First-principles data

Compound  Symmetry  Case  Method  Remark  Result  experimental value
FrPtF6  R-3m, no. 166  -  r2SCAN  doubtful: two programs disagree under PBEsol  unit cell dimension a 5.770 Å; length of lattice vector c 15.85 Å  -
AgCuZnGeTe4  I-4, no. 82  -  r2SCAN  -  unit cell dimension a 6.130 Å; length of lattice vector c 12.29 Å; density 5.897 g/cm^3; mean NN distance 2.607 Å; smallest first-neighbour distance of tellurium 2.556 Å; longest Te–neighbour distance in the first coordination sphere 2.742 Å  -
orthorhombic Sb2Se3  Pnma, no. 62  biaxial ε∥ = -1%, (010) plane  HSE06+D3  -  unit cell dimension a 11.94 Å; cell parameter along the b axis 3.978 Å; length of lattice vector c 11.44 Å; density 5.875 g/cm^3; mean NN distance 2.627 Å; smallest first-neighbour distance of selenium 2.583 Å  Sb2Se3 (Pnma): a = 11.68 Å (300 K, on the paper's own axes); unstrained Sb2Se3 (Pnma): density 5.81 g/cm³ (300 K)
ZnGaAsS  R3m  +2.25% biaxial strain in the (0001) plane  r2SCAN  -  unit cell dimension a 4.010 Å; length of lattice vector c 18.95 Å; density 4.571 g/cm^3; mean NN distance 2.390 Å; smallest first-neighbour distance of arsenic 2.431 Å; longest As–neighbour distance in the first coordination sphere 2.442 Å  -
PdNiO2  R-3m, no. 166  -  r2SCAN  -  unit cell dimension a 2.858 Å; length of lattice vector c 17.91 Å; density 7.748 g/cm^3; mean NN distance 1.941 Å; smallest first-neighbour distance of nickel 1.921 Å; longest Ni–neighbour distance in the first coordination sphere 1.921 Å  -
CCl2F2  Fdd2, no. 43  at 1.5 GPa  r2SCAN+D3(BJ)  -  unit cell dimension a 9.792 Å; cell parameter along the b axis 14.24 Å; length of lattice vector c 4.945 Å; density 2.329 g/cm^3; mean NN distance 1.503 Å; smallest first-neighbour distance of fluorine 1.335 Å  CCl2F2 (Fdd2): a = 10.168, b = 14.964, c = 5.1 Å (1.5 K, powder neutron diffraction, on the paper's own axes)
Y2PdZnO6  R-3, no. 148  -  HSE06  -  unit cell dimension a 5.552 Å; length of lattice vector c 13.17 Å; density 6.316 g/cm^3; mean NN distance 2.033 Å; average bond length from Y to its 6 closest atoms 2.334 Å  -
Ba2TaSnO6  P4/mmm  at 16 GPa  r2SCAN  -  unit cell dimension a 4.015 Å; length of lattice vector c 8.071 Å; density 8.553 g/cm^3; mean NN distance 2.168 Å; smallest first-neighbour distance of oxygen 1.987 Å; longest O–neighbour distance in the first coordination sphere 2.008 Å  -
CaZr2Ir2  I4/mmm, no. 139  biaxial ε∥ = +1.5%, (001) plane  r2SCAN  -  unit cell dimension a 4.577 Å; length of lattice vector c 10.85 Å; density 8.872 g/cm^3; mean NN distance 2.796 Å; smallest first-neighbour distance of calcium 3.478 Å; longest Ca–neighbour distance in the first coordination sphere 3.548 Å  -
YCuS2  Cm  -  PBEsol  -  unit cell dimension a 6.688 Å; cell parameter along the b axis 3.862 Å; length of lattice vector c 6.036 Å; density 4.613 g/cm^3; mean NN distance 2.379 Å; mean nearest-neighbor distance dNN(S) 2.298 Å  -
CoB  Cmcm, no. 63  -  r2SCAN  -  unit cell dimension a 2.841 Å; cell parameter along the b axis 7.123 Å; length of lattice vector c 3.014 Å; density 7.594 g/cm^3; mean NN distance 1.942 Å; smallest separation between any cobalt atom and another atom 2.052 Å  CoB (Pnma): density 7.25 g/cm³ (291 K)
Hg2Zn3S5  R3m, no. 160  -  HSE06  -  unit cell dimension a 3.961 Å; length of lattice vector c 49.13 Å; density 5.654 g/cm^3; mean NN distance 2.389 Å; smallest first-neighbour distance of sulfur 2.335 Å; longest S–neighbour distance in the first coordination sphere 2.526 Å  -
MgHg3S4  P3m1, no. 156  -  HSE06  -  unit cell dimension a 4.152 Å; length of lattice vector c 13.48 Å; density 6.225 g/cm^3; mean NN distance 2.523 Å; smallest first-neighbour distance of magnesium 2.462 Å; longest Mg–neighbour distance in the first coordination sphere 2.492 Å  -
MgZn4Se2Te3  I-4m2, no. 119  [001] axis strained uniaxially by +1.2%  HSE06  -  unit cell dimension a 4.251 Å; length of lattice vector c 30.29 Å; density 5.014 g/cm^3; mean NN distance 2.592 Å; smallest first-neighbour distance of magnesium 2.590 Å; longest Mg–neighbour distance in the first coordination sphere 2.590 Å  -
LaAu4  I4/mmm  -  PBEsol  -  unit cell dimension a 6.585 Å; length of lattice vector c 4.832 Å; density 14.69 g/cm^3; mean NN distance 2.744 Å  -
AgAuS  P21/m  -1% biaxial strain in the (100) plane  r2SCAN+D3(BJ)  -  unit cell dimension a 4.102 Å; cell parameter along the b axis 5.898 Å; length of lattice vector c 5.688 Å; density 8.569 g/cm^3; mean NN distance 2.400 Å; smallest first-neighbour distance of silver 2.509 Å  unstrained AgAuS (petrovskaite): density 9.44 g/cm³ (X-ray density)